With PBEsol, we obtain for ZrGeO4 (C2221) (remark: doubtful) a hole eff. mass (directional harmonic avg.) of 2.894 m0. Calculations on Cu₃Ti (Pm-3m) with PBEsol+SOC yield a density of states within about 0.2 eV of the Fermi energy of 1.451 states/eV per atom, a largest atomic spin magnetic moment of 0.568 μ_B and a maximum on-site orbital magnetic moment (absolute value) of 0.004 μ_B. Calculations on AuBa₂ (I4/mmm) with r²SCAN (remark: without LO-TO splitting) yield a highest Γ-point phonon frequency of 98 cm-1. With PBEsol, we obtain for BiCaO₃ (R3) (at 5 GPa) a static dielectric constant of 17.1. Experiment gives InP (F-43m) a volume of 25.03 Å³/atom (diffraction). With r²SCAN, we obtain for rock-salt InP (Fm-3m) an atomic volume of 20.7 Å3/atom. Calculations on Au3TaSSe3 (R3m) with r²SCAN yield an atomic volume of 27.5 Å3/atom. With rSCAN, we obtain for Al₂S₂Se (Imm2) an electron effective mass m* of 0.40 m0. Calculations on CrIr5 (Cmmm) with WC yield a net magnetization of 0.14 μB/atom. When unstrained AgGaS2 (I-42d) is measured, the highest zone-centre phonon is 368.3 cm⁻¹ (E(TO) mode). With r²SCAN, we obtain for chalcopyrite AgGaS2 (I-42d) (+2.4% uniaxial strain along [110], other dimensions held) (remark: without LO-TO splitting) a highest Γ-point phonon frequency of 349 cm-1. Calculations on In₃AgSb₂Te₂ (P-4m2) (+1% biaxial strain in the (001) plane) with r²SCAN yield a strain energy Es of 1.100 meV per atom and an avg. in-plane stress (+ = tension) of 0.495 GPa. Calculations on Nb2AuC (R-3m) with r2SCAN+SOC yield a heat of formation of -0.51 eV atom⁻¹. Calculations on hexagonal SnNi₃ (+1.6% biaxial strain in the (0001) plane, other dimensions held) with r²SCAN yield a mean nearest-neighbor separation of 2.566 Å, a minimum first-shell distance around Sn of 2.650 Å and a maximum first-shell Sn–neighbour separation r_max of 2.665 Å.